Computed values

CaInN [P4/nmm] | r2SCAN+D3(BJ) | density of states within about 0.4 eV of the Fermi level 0.140 states/eV per atom
tetragonal Fe2Co intermetallic [I4/mmm, no. 139], (110) surface plane, d_slab = 4.0 Å | r²SCAN | mean distance to the nearest neighbour 2.360 Å | distance between the film's outermost nuclei 1.949 Å | shortest distance between two atoms 2.360 Å
hexagonal Nb2RhAl3 intermetallic [P63/mmc, no. 194], neutral Al-site vacancy (V_Al), 36-site supercell | GGA-PBEsol | density of states within about 0.4 eV of the Fermi level 0.654 states/eV per atom
monoclinic As5 In6 N1 [Cm, no. 8], As-site Se (Se_As) (site 2 of 3), 1 in every 15 substituted | GGA-PBEsol | lattice constant a 7.212 Å | lattice constant b 12.56 Å | lattice constant c 7.185 Å | mean distance from the doped site to its 4 nearest neighbours 2.731 Å | change in volume per atom 0.692 %
hexagonal lead selenide (PbSe) [P63/mmc, no. 194], (11-20) surface plane, d_slab = 8.4 Å | sX-LDA | calculated band gap 1.00 eV; vs experimental value: bulk PbSe (Fm-3m): band gap = 0.26 eV (295 K, optical absorption edge)
Co3Ni5 [P2/m] | GGA-PBEsol | calculated band gap 0.00 eV
monoclinic NbW2Mo8 intermetallic [C2/m, no. 12], (100) surface plane, d_slab = 16.8 Å | SOGGA (remark: doubtful: it includes the strain energy of another functional's geometry) | surface energy 3.98 J/m2
tetragonal Al2 S2 Se1 [I41md, no. 109] | WC | volume 24.1 Å³/atom
hexagonal VCrIr6 intermetallic [P-6m2, no. 187], Ir-site Pd (Pd_Ir) (site 2 of 2), 1 in every 18 substituted | vdW-DF-C09 | density of states within about 0.4 eV of the Fermi level 0.692 states/eV per atom
Co3NiAg2Sb8 [Cm] | r²SCAN (remark: doubtful: it includes the strain energy of another functional's geometry) | formation energy 0.04 eV/atom
trigonal lanthanum yttrium copper oxide (LaYCu2O4) [P-3m1, no. 164], (11-20) surface plane, d_slab = 7.3 Å | GGA-PBEsol | surface energy 0.78 J/m2
LaZrNi8B2 [P6/mmm], neutral Zr-on-Ni antisite (6-fold site), 36-atom cell, from the pure elements | SevenNet-0 (machine-learned potential) | formation energy 0.38 eV